Computed values

## TlLaO$_{3}$ (Pnma)
DFT-PBEsol results
volumetric mass density: 8.67 g cm⁻³
signed distance to the hull of all other phases (positive above): 47 meV atom⁻¹

## ordered CdTe$_{0.5}$Se$_{0.5}$ (R3m)
DD-r2SCANH with spin-orbit coupling results
calculated band gap E$_{g}$: 1.05 eV

## (001)-oriented SrCuScS$_{3}$ surface (Cmcm)
DFT-r2SCAN results
surface energy γ: 0.68 J/m²

## K$_{7}$Sc$_{2}$In$_{7}$O$_{16}$ (R3m)
DFT-r2SCAN results
volumetric mass density: 5.07 g cm⁻³
signed distance to the hull of all other phases (positive above): 62 meV atom⁻¹
cohesive energy (E$_{coh}$): 4.41 eV per atom

## (010)-oriented TiTaVIr$_{3}$Ge$_{2}$Bi surface (Cm)
DFT-r2SCAN results
work function: 4.34 eV

## Na$_{2}$PaI$_{6}$ (Pnnm)
r2SCAN+rVV10 results
bulk elastic modulus: 15 GPa

## Y$_{3}$O$_{3}$ClF$_{2}$ (P$\bar{3}$m1)
r2SCAN+rVV10 results
enthalpy of formation: -3.97 eV per atom

## WGe (P4/nmm)
DFT-r2SCAN results
calculated band gap E$_{g}$: 0.00 eV

## Ti$_{3}$Co$_{2}$Au$_{3}$ (P4/mmm)
DFT-r2SCAN results
bulk elastic modulus: 151 GPa

## KThPt$_{4}$ (R$\bar{3}$m)
DFT-r2SCAN results
shear modulus μ: 40 GPa
Young's modulus: 108 GPa

## Er$_{2}$Ti$_{2}$O$_{7}$ pyrochlore
r2SCAN+U results
enthalpy of formation: -3.71 eV per atom

## MgSc$_{2}$Se$_{4}$ (Imma)
DFT-HSE06 results
calculated band gap E$_{g}$: 1.56 eV
measured: MgSc2Se4 (Fd-3m): band gap = 2.3 eV (powder, optical absorption)